Task: estimate the HSE06 result for BiCdO$_2$Cl (P2$_1$/m).
Answer: unit cell dimension a 6.246 angstrom, cell parameter along the b axis 4.173 angstrom, length of lattice vector c 7.584 angstrom and ∠(a, c) 97.94 °
Experimentally, it has a = 7.588, b = 4.14, c = 6.059 Å (293 K, powder X-ray diffraction, on the paper's own axes).

Task: estimate the r2SCAN result for Cs2ZnGe3Te8 (P212121).
Answer: unit cell dimension a 8.252 angstrom, cell parameter along the b axis 13.644 angstrom and length of lattice vector c 19.023 angstrom
Experiment gives it a = 8.134, b = 13.114, c = 18.826 Å (293 K, diffraction, on the paper's own axes).

Task: estimate the AM05 result for marcasite-type RuSb$_2$.
Answer: unit cell dimension a 5.954 angstrom, cell parameter along the b axis 6.655 angstrom and length of lattice vector c 3.167 angstrom
Experimentally, it has a = 5.951, b = 6.674, c = 3.179 Å (diffraction, on the paper's own axes).

Task: estimate the LAK result for K3Nb2AsSe11 (Cc).
Answer: unit cell dimension a 15.218 angstrom, cell parameter along the b axis 13.249 angstrom, length of lattice vector c 10.230 angstrom and ∠(a, c) 100.97 °

Task: estimate the LDA result for MgBr$_2$ (P$\bar{3}$m1).
Answer: unit cell dimension a 3.764 angstrom and length of lattice vector c 6.110 angstrom
When MgBr2 (P-3m1) is measured, a = 3.81, c = 6.26 Å (CdI2 type).

Task: estimate the MS2 result for spessartine (Mn$_3$Al$_2$Si$_3$O$_{12}$).
Answer: unit cell dimension a 11.597 angstrom
As measured, Mn3Al2Si3O12 (Ia-3d) has a = 11.604 Å (103 K, diffraction).

Task: estimate the PBE result for tephroite (Mn$_2$SiO$_4$).
Answer: unit cell dimension a 10.642 angstrom, cell parameter along the b axis 6.293 angstrom and length of lattice vector c 4.931 angstrom
In the lab, Mn2SiO4 (Pnma) shows a = 10.601 Å (polycrystal, X-ray diffraction, on the paper's own axes).

Q: What does r2SCAN+D4 give for thenardite (Na2SO4) (Fddd)?
A: The unit cell dimension a is 5.832 angstrom, the cell parameter along the b axis is 9.674 angstrom and the length of lattice vector c is 12.228 angstrom.
In experiments on it, a = 5.868, b = 9.829, c = 12.302 Å (diffraction, on the paper's own axes).

Q: What does PBE give for pyrochlore Nd$_2$Zr$_2$O$_7$?
A: The unit cell dimension a is 10.764 angstrom.
Experiment gives it a = 10.691 Å (cubic pyrochlore, 300 K, powder XRD).

Q: What does vdW-DF2 give for orthorhombic SmAlO$_3$?
A: The unit cell dimension a is 5.434 angstrom, the cell parameter along the b axis is 7.653 angstrom and the length of lattice vector c is 5.399 angstrom.
Experimentally, it has a = 5.29, b = 7.474, c = 5.291 Å (diffraction, on the paper's own axes).

Task: estimate the r2SCANh result for Lu (P6$_3$/mmc).
Answer: unit cell dimension a 3.494 angstrom and length of lattice vector c 5.633 angstrom
In the lab, it shows a = 3.516 Å.

Q: What does OFR2 give for delta-Er2S3 (P21/m)?
A: The unit cell dimension a is 10.006 angstrom, the cell parameter along the b axis is 3.937 angstrom, the length of lattice vector c is 17.330 angstrom and the ∠(a, c) is 98.65 °.